Calculated properties

According to DFT (LDA), a MgAgSn(110) slab (I4/mmm, tetragonal) (film thickness 6.8 Å) has a mean density of states in a window of roughly ±0.2 eV centred on E_F of 0.520 states/eV per atom. According to hybrid DFT (HSE06), a Ti3W4(0001) slab (R-3m, rhombohedral) (film thickness 19.0 Å) (remark: doubtful: it includes the strain energy of another functional's geometry) has an E_surf of 3.40 J/m^2. According to r²SCAN+D3(BJ), a neutral vacant Pd site in SrZrPd2 (P4/mmm, tetragonal) (simulation box of 32 atoms) has a mean density of states in a window of roughly ±0.4 eV centred on E_F of 0.606 states/eV per atom. According to hybrid DFT (HSE06), the (110) surface of TaMnRuGa (F-43m) (4.3 Å film) (remark: doubtful: it includes the strain energy of another functional's geometry) has an E_surf of 1.46 J/m^2. At the SevenNet-0 (machine-learned potential) level, Ti4TaFe5 (P4/mmm, tetragonal) shows a cell volume per atom of 13.2 Å³/atom. When the (111) surface of Ni (Fm-3m) is measured, the work function is 5.22 eV (fcc, single crystal, (111) face, thermionic emission). According to DFT (r2SCAN), the (111) surface of Ni (Fm-3m) (12.0 Å film) has an electron work function of 4.89 eV. At the hybrid DFT (HSE06) level, an Au2Sn(001) slab (I4/mmm, tetragonal) (film thickness 12.7 Å) (remark: doubtful: it includes the strain energy of another functional's geometry) shows an E_surf of 0.96 J/m^2. At the DFT (LDA) level, an AgSnBi(100) slab (I4mm, tetragonal) (film thickness 8.4 Å) shows an electron work function of 4.46 eV. At the DFT (r2SCAN) level, a neutral Ni antisite on the Cu site in ZrNiCu4 (F-43m, cubic) (simulation box of 24 atoms) shows an average nearest-neighbor outward relaxation at the defect site of -0.002 Å and a maximum change in position of a host atom of 0.045 Å. According to DFT (r2SCAN), V2TiMoS8 (Pmm2, orthorhombic) (remark: doubtful: it includes the strain energy of another functional's geometry) has a formation enthalpy of -1.08 eV/atom. According to DFT (PBEsol), a Si3C2Ge(010) slab (Cm, monoclinic) (film thickness 4.7 Å) has an E_surf of 1.49 J/m^2. According to DFT (PBEsol), an Ag8In2Sn(001) slab (C2/m, monoclinic) (film thickness 12.7 Å) has a mean density of states in a window of roughly ±0.2 eV centred on E_F of 0.342 states/eV per atom. At the hybrid DFT (HSE06) level, the (100) surface of Rb2AgAuH6 (I4/mmm) (5.8 Å film) shows an ionization potential (IP) of 5.42 eV. At the DFT (PBEsol) level, Cs2Pt2NiSe4 (Fmmm, orthorhombic) shows a cell volume per atom of 28.1 Å³/atom. At the DFT (r2SCAN) level, the (11-20) surface of Ti3CrN4 (R-3m) (7.4 Å film) (remark: doubtful) shows an E_surf of 2.77 J/m^2. According to DFT (r2SCAN), a substitutional C impurity at the N site in perovskite LaZrNO2 (site fraction 1/8) has a ΔE_sub of 4.18 eV. At the r²SCAN+rVV10 level, a neutral O interstitial in Sc4TeSe3 (Pmmm) (32-atom cell, from the pure elements) shows an E_f of -4.31 eV. According to DFT (r2SCAN), Na2LaSbTe3S (Pm, monoclinic) (remark: doubtful) has an electron effective mass of 0.28 m0. According to DFT (PBEsol), a substitutional B impurity at the Si site in CdSiAs2 (P-4m2, tetragonal) (site fraction 1/8) has a ΔE_sub of 1.07 eV. At the DFT (LDA) level, TiTaAl (P63/mmc) shows a mean density of states in a window of roughly ±0.2 eV centred on E_F of 0.426 states/eV per atom. According to r²SCAN-L, TaPt4 (I4/m, tetragonal) has a mean density of states in a window of roughly ±0.4 eV centred on E_F of 0.978 states/eV per atom. In the lab, ZrH (P42/mmc) shows a = 3.243, c = 4.948 Å (diffraction). At the DFT (r2SCAN) level, γ-ZrH (P42/mmc, tetragonal) shows a unit-cell edge length a of 3.253 Å, a length of lattice vector c of 4.960 Å, a crystal density of 5.837 g/cm³, a mean nearest-neighbour distance of 2.045 Å and a minimum distance between any two atoms of 2.045 Å. At the MACE-MPA-0 (machine-learned potential) level, Zr6SnGeSi2 (Amm2) shows a formation enthalpy of -0.76 eV/atom. According to HISS+SOC, a nanosheet of Mo2STe3 (C2/m, monoclinic) (2-layer-thick film) has an ionization potential (IP) of 4.79 eV.